{"formula": "TaPd2", "sg": "Immm", "xc": "LDA", "calculated E_g [eV]": 0.00}
{"formula": "Ba2TaS2Se2", "sg": "I4/mmm", "xc": "PBEsol", "DOS within ~0.2 eV of E_F [states/eV per atom]": 0.473, "arithmetic mean of the Voigt and Reuss shear moduli [GPa]": 32.22, "isotropic Young's modulus in the Voigt–Reuss–Hill (VRH) scheme [GPa]": 83.14, "single-crystal elastic constant C11 [GPa]": 151.1, "single-crystal elastic constant C12 [GPa]": 41.34, "single-crystal elastic constant C13 [GPa]": 27.73}
{"formula": "BaCaZn2Ga2", "sg": "P-3m1", "xc": "r²SCAN", "ρ × λ parallel to the c axis [10⁻¹⁶ Ω m²]": 26.36}
{"formula": "β-Lu2Si2O7", "case": "-1.5% biaxial strain in the (100) plane", "lab value": "unstrained Lu2Si2O7 (C2/m): volume = 12.51 Å³/atom (293 K, diffraction)", "xc": "PET-MAD-S 1.6 (machine-learned potential)", "volume per atom [Å3/atom]": 12.3}